Calculated properties

| compound | space group | functional | computed band-gap energy [eV] | experiment |
|---|---|---|---|---|
| NaYS2 | #164 | hybrid DFT (HSE06) | 3.28 | NaYS2 (R-3m): band gap = 4.01 eV (doped, band edge in photoluminescence excitation) |
| Cd3HgBi4As4 | P3m1 | hybrid DFT (HSE06) | 0.00 | - |
| bct Si | I4/mmm | GW (G0W0 from r²SCAN) | 0.82 | Si (α): band gap = 1.1 eV |
| Na2HgF5 | P4/mmm | hybrid DFT (HSE06) | 0.00 | - |
| VFeSb | P63/mmc | MS-PBEl | 0.00 | - |
| BaBe2PAs | #107 | DFT (r2SCAN) | 0.40 | - |
| MgLa2 | #123 | LDA (VWN) | 0.00 | - |
| YRuAl | #187 | HSE12s+SOC | 0.00 | - |
| Hf3TiCN3 | #47 | HSEsol | 0.00 | - |
| Ti2Au2CuZnAl2 | #115 | hybrid DFT (HSE06) | 0.00 | - |
| Mg3Ir2RhSn3 | P-62m | HSE12s+SOC | 0.00 | - |
| Sn2MoSiO6 | #146 | r²SCAN+rVV10 | 0.00 | - |